zinc orthovanadate (P-1)
functional: evGW0@r²SCAN
calculated Eg^dir: 5.620 eV
experimental value: Zn3V2O8 (Cmce): band gap 2.96 eV (powder, UV-vis absorption edge with integrating sphere)